Simulation summary

SiPdGe (P4/nmm) | PET-OMAD-S (machine-learned potential) (remark: without LO-TO splitting) | highest zone-center phonon 328 cm-1
BiAlPAs (Pmm2) | revPBE | formation energy -0.06 eV/atom
Ga6P5As (P-4m2), -0.5% axial strain in the [100] direction | DFT-PBEsol | volume 20.4 Å³/atom
ordered MoS0.5Se1.5, 2D sheet, +0.8% in-plane biaxial strain | GLLB-SC | computed smallest direct gap 1.920 eV
2H-SiC (P63mc) | DFT-PBEsol | volume 10.4 Å³/atom [measured: volume = 10.34 Å³/atom (diffraction)]
HfVS4, 2D sheet | DFT-PBEsol | lattice constant a 3.395 Å | lattice constant b 5.894 Å | mean distance to the nearest neighbour 2.401 Å | height between the outermost atoms 2.962 Å
TaMo2ReS8 (Pmm2), +2% biaxial strain in the (010) plane | DFT (LDA) (remark: doubtful) | electron effective mass 1.03 m_e
Sr2ZrTiO6 (I4/m) | DFT-PBE | volume 13.3 Å³/atom
LiInSe2 (Pna21) | r2SCAN+rVV10 | volume 26.0 Å³/atom
WTiMo2S8 (Pm) | PBE+D3(BJ) | formation energy -0.91 eV/atom
tungsten(IV) sulfide (WS2), 2D sheet, uniaxial ε = +3% along the shortest lattice translation | Stillinger-Weber (force field) | energy relative to the unstrained cell 9.312 meV/atom | uniaxial stress, positive in tension 3.452 N/m
K3MoBr6 (Fm-3m), on the lattice of K3MoCl6 | DFT-PBE | largest spin moment on one atom 2.477 μB
In4TeSeS2 (P3m1) | rVV10 | elastic constant C44 10.02 GPa | Poisson's ratio (Hill average) 0.288
Mg2AsCl (R3m), +3% biaxial (0001) strain at constant perpendicular cell length | DFT-HSE06 | computed band gap 0.65 eV
HCrO2 (Pm), uniaxial [001] strain of +2.4%, laterally clamped | SevenNet-l3i5 (machine-learned potential) (remark: doubtful) | energy relative to the unstrained cell 3.143 meV/atom | uniaxial stress, positive in tension 4.260 GPa
Pt5TlSi (P4/mmm), +2.25% biaxial (001) strain at constant perpendicular cell length | DFT-PBEsol | mean distance to the nearest neighbour 2.589 Å | shortest distance from Si to its first shell of neighbours 2.480 Å | longest distance from Si to its first shell of neighbours 2.480 Å